First-principles data

With r2SCAN meta-GGA, we obtain for K2Mo3Se7 (P321) a volume of 26.2 Å³/atom.
In the lab, MnSe (P63mc) shows a volume of 24.70 Å³/atom (diffraction). Calculations on MnSe (P4̄3n, cubic) with r2SCAN meta-GGA yield a volume of 22.2 Å³/atom.
Calculations on TcSi (P2₁3, cubic) with r2SCAN meta-GGA yield a volume of 13.3 Å³/atom.
Calculations on scheelite-type CsTcO₄ with r2SCAN meta-GGA yield a volume of 21.3 Å³/atom.
Calculations on TaSeS (P3m1, trigonal) with r²SCAN+rVV10 yield a volume of 20.7 Å³/atom.
Calculations on NaMn₂AsTe (I4₁md, tetragonal) with r²SCAN+rVV10 yield a volume of 24.4 Å³/atom.
With r2SCAN meta-GGA, we obtain for KNaRu₄As₄ (P4/mmm, tetragonal) a volume of 19.7 Å³/atom.
Calculations on Bi₂NiCoO₆ (I4mm, tetragonal) with r²SCAN+U yield a volume of 12.6 Å³/atom.
With r2SCAN meta-GGA, we obtain for CaSc₂ON₂ (I4/mmm, tetragonal) a volume of 12.2 Å³/atom.
With r²SCAN+U, we obtain for Fe(OH)F₂ (I4₁/amd, tetragonal) a volume of 14.4 Å³/atom.
When LuCuS2 (Pnma) is measured, the volume is 20.06 Å³/atom (diffraction). With r2SCAN meta-GGA, we obtain for LuCuS2 (Pnma) a volume of 19.7 Å³/atom.
With r²SCAN+rVV10, we obtain for KF3 (R-3m) a volume of 14.1 Å³/atom.
With r2SCAN meta-GGA, we obtain for Na2Al2As2O (P-6m2) (no spin) a volume of 19.4 Å³/atom.
Calculations on Cd₂UO₅ (C2/c, monoclinic) with r2SCAN meta-GGA yield a volume of 14.6 Å³/atom.
Calculations on MgAl₂Te₄ (R3̄m, rhombohedral) with HSEsol yield a volume of 30.7 Å³/atom.
Calculations on Sc₃OsBe₃Si₂ (P6̄2m, hexagonal) with r2SCAN meta-GGA yield a volume of 14.9 Å³/atom.
Calculations on Hg2TeI2 (P41212) with r²SCAN+rVV10 yield a volume of 37.5 Å³/atom.
Calculations on ScAu₂Al (Fm3̄m, cubic) with DFT-LDA yield a volume of 16.8 Å³/atom.
Calculations on Rb₂TlLu₂F₉ (P3̄m1, trigonal) with HSE06 hybrid DFT yield a volume of 20.1 Å³/atom.
With r²SCAN+D4, we obtain for ZrIBr (R3m, rhombohedral) a volume of 28.4 Å³/atom.
Calculations on double perovskite Sr₂ZnUO₆ with r2SCAN meta-GGA yield a volume of 13.8 Å³/atom.
With r2SCAN meta-GGA, we obtain for Cs3InH6 (C2/m) a volume of 21.4 Å³/atom.
With r²SCAN+U, we obtain for Mn₂F₅ (C2/m, monoclinic) a volume of 14.8 Å³/atom.
Calculations on Cr₂Te₂I (Pnma, orthorhombic) with r²SCAN+rVV10 yield a volume of 27.3 Å³/atom.
With r²SCAN+rVV10, we obtain for CsMnSb₂ (I4/mmm, tetragonal) a volume of 34.2 Å³/atom.
Calculations on SmTmO₂Cl₂ (Pmma, orthorhombic) with GGA-PBE yield a volume of 17.4 Å³/atom.
In the lab, RbScS2 (R-3m) shows a volume of 23.98 Å³/atom (293 K, diffraction). Calculations on RbScS₂ (R3̄m, rhombohedral) with r2SCAN meta-GGA yield a volume of 24.3 Å³/atom.
With r2SCAN meta-GGA, we obtain for TiV₂C₃ (P3̄m1, trigonal) a volume of 9.3 Å³/atom.
Calculations on RuMoBr6 (P42/m) with r²SCAN+rVV10 yield a volume of 27.8 Å³/atom.
With r2SCAN meta-GGA, we obtain for Na₂CdS₂ (P4₂/nmc, tetragonal) a volume of 23.9 Å³/atom.
Calculations on CsCdI3 (Cmmm) with HSE06 hybrid DFT yield a volume of 53.4 Å³/atom.
Calculations on Ag₃SCl (R3, rhombohedral) with r2SCAN meta-GGA yield a volume of 21.6 Å³/atom.